SrAl4 (I4/mmm, no. 139) (fixed SrGa4 cell) was studied in GGA-PBEsol (remark: without LO-TO splitting), where its highest phonon wavenumber at q = 0 (without LO–TO splitting) equals 423 cm-1. zinc-blende GaP (F-43m) was studied in PW91, where its electron effective mass equals 0.32 m₀. Experiment gives it an electron mass of 0.25 m_e (n-type, cyclotron mass, B along [100], pulsed-field cyclotron resonance). Within GGA-PBE, wurtzite ZnO (P63mc) (+0.8% biaxial strain in the (0001) plane) is found to have an electron effective mass of 0.15 m₀. As measured, unstrained ZnO (hexagonal (C6v), P63mc) has an electron mass of 0.28 m_e (single crystal). Within GGA-PBEsol, zircon-type LuVO4 (I41/amd, no. 141) (remark: doubtful) is found to have a harmonic mean of the directional hole effective masses of 6.735 m₀. Ir (at p = 2.5 GPa) was studied in r²SCAN, where its cell volume per atom equals 14.1 Å³ per atom. Measurements on Ir (Fm-3m) at ambient pressure find a volume of 14.15 Å³/atom (diffraction). Within r²SCAN, Ag (under biaxial strain of -3% in the (001) plane) is found to have a room-temperature resistivity of 1.7 μΩ·cm. Measurements on unstrained Ag (fcc, Fm-3m) find a resistivity of 1.6 μΩ cm (293 K). Within GGA-PBE, 2H-SiC (at p = 1.5 GPa) (remark: without LO-TO splitting) is found to have a highest phonon wavenumber at q = 0 (without LO–TO splitting) of 822 cm-1. In the lab, SiC (3C (zinc blende), F-43m) at ambient pressure shows a highest zone-centre phonon of 797.5 cm⁻¹ (292 K, FTIR reflectance). w-BN (shear strain of +0.75% between the [11-20] and [0001] directions) was studied in SCAN, where its harmonic mean of the directional hole effective masses equals 0.662 m₀, its strain-induced change in total energy equals 0.331 meV per atom and its shear component of the stress tensor equals 2.679 GPa.